compound & space group & system & theory & remark & volume [Å³/atom] & measured \\
\hline
rocksalt BaSe & Fm-3m & +0.8% biaxial strain parallel to (001) & rev-vdW-DF2 & - & 36.9 & unstrained BaSe (Fm-3m): volume 35.94 Å³/atom (diffraction) \\
NiAl5 & Amm2 & - & EAM (force field) & doubtful: it relaxed to a cell whose proportions differ from the given one's by over 8% & 16.1 & - \\
CuP$_2$ & P2$_1$/c & - & PBE & - & 16.3 & volume 16.14 Å³/atom (diffraction) \\
TaNbS$_4$ & P-6m2 & - & rev-vdW-DF2 & - & 18.9 & - \\
Pb$_7$Ge$_3$Sn$_4$ & R3m & at a pressure of 1.5 GPa & r2SCAN & - & 34.4 & - \\
TaNb$_4$P$_5$ & C2/m & - & PBEsol & - & 15.9 & - \\
BiVP2Br2 & P-6m2 & - & PBE+D3(BJ) & - & 23.7 & - \\
InAs & - & [001] axis strained uniaxially by -1% & GFN1-xTB (tight binding) & - & 28.1 & unstrained InAs (F-43m): volume 27.79 Å³/atom (diffraction) \\
In$_3$AlO$_6$ & R32 & - & PBEsol & - & 11.6 & - \\
GaAl$_3$N$_4$ & C2/m & -2% biaxial strain parallel to (001) & SevenNet-0+D3(BJ) (machine-learned potential) & - & 9.7 & - \\
Zr2As2S & P63/mmc & - & PET-MAD-S 1.6 (machine-learned potential) & - & 22.2 & - \\
ScAlTe2H2 & Pmm2 & - & SevenNet-l3i5 (machine-learned potential) & - & 18.8 & - \\